DFT results

PBE gives a (110) slab of HfTiN [Pmn2_1] (film 8.0 angstroms in thickness) a work function of 3.10 eV. PET-OMat-S (machine-learned potential) gives K4CdAs2 [R-3m] a volume of 39.6 Å³ per atom. As measured, it has a volume of 38.42 Å³/atom (diffraction).